Calculated properties

We ran r²SCAN on Pd3Bi2S2 (C2/m, #12) and found that its formation energy per atom is -0.38 eV per atom.

We ran r²SCAN on Li2InSb (Fm-3m, #225) and found that its V/N is 21.0 A^3/atom.

We ran HSE06 on NaCuHfSe3 (Cmcm) and found that its calculated energy gap is 1.09 eV. When NaCuHfSe3 (P21/m) is measured, the band gap is 1.3 eV (powder, diffuse reflectance).

When P-Cu2WS4 is calculated with r2SCAN+rVV10, the V/N is 21.5 A^3/atom.

When Na2Be(CO3)2 (C2, #5) is calculated with r²SCAN, the formation energy per atom is -1.97 eV per atom.

We ran PBEsol on Ta2BeGe2 (P4/mbm, #127) and found that its formation energy per atom is 0.02 eV per atom.

When Bi4OI (P-3m1, #164) is calculated with r2SCAN+rVV10, the mass density is 8.64 g/cm^3, the energy of cohesion is 2.85 eV per atom and the electronic density of states at the Fermi level N(EF) is 0.212 per eV per atom.

We ran r²SCAN on Li2HgGeTe4 (Pm, #6) and found that its V/N is 32.2 A^3/atom.